Simulation summary

divanadium nitride in I41/amd
functional: DFT-LDA
cell volume per atom: 10.2 Å³ per atom

potassium tetrathioantimonate in I-43m
functional: GGA-PBEsol
cell volume per atom: 27.9 Å³ per atom
experiment: K3SbS4 (Cmc21): volume 29.12 Å³/atom (diffraction)

Ti2NbGe6 in C222
functional: TPSS
cell volume per atom: 15.9 Å³ per atom

PtNi2GeSi2 in Pmm2, pressurized to 4 GPa
functional: PET-OMAD-S (machine-learned potential)
cell volume per atom: 12.7 Å³ per atom

AgCuSn in I4/mmm, [110] axis strained uniaxially by +2%
functional: GGA-PBE
cell volume per atom: 19.2 Å³ per atom

Ta2Nb3N5 in P-6m2, -2.4% biaxial strain in the (0001) plane
functional: GGA-PBEsol
cell volume per atom: 10.2 Å³ per atom

SrCaAsI in Pmm2, biaxially strained by +0.5% in the (001) plane
functional: GGA-PBEsol
cell volume per atom: 43.3 Å³ per atom

BaNi2PAs in I4mm, biaxially strained by -0.5% in the (001) plane
functional: GGA-PBEsol
cell volume per atom: 18.6 Å³ per atom

SiSn in Pmma
functional: GGA-PBEsol
cell volume per atom: 26.6 Å³ per atom

scandium orthotantalate in Cmc21, [100] axis strained uniaxially by +2.4%
functional: r²SCAN
cell volume per atom: 12.8 Å³ per atom

LiFe2ZnAs2 in P4mm
functional: GGA-PBE
cell volume per atom: 14.4 Å³ per atom

TaZn2 in Fd-3m, [111] axis strained uniaxially by +0.5%
functional: GGA-PBE
cell volume per atom: 14.9 Å³ per atom

LaZn3Si2 in P6/mmm
functional: PBE+rVV10L
cell volume per atom: 18.3 Å³ per atom

KScN2I2 in P4/mbm
functional: optB88-vdW
cell volume per atom: 30.7 Å³ per atom

Co2Al in P-3m1
functional: EAM (force field)
cell volume per atom: 12.4 Å³ per atom

HfZr4C2O3 in R-3m
functional: GGA-PBEsol
cell volume per atom: 12.2 Å³ per atom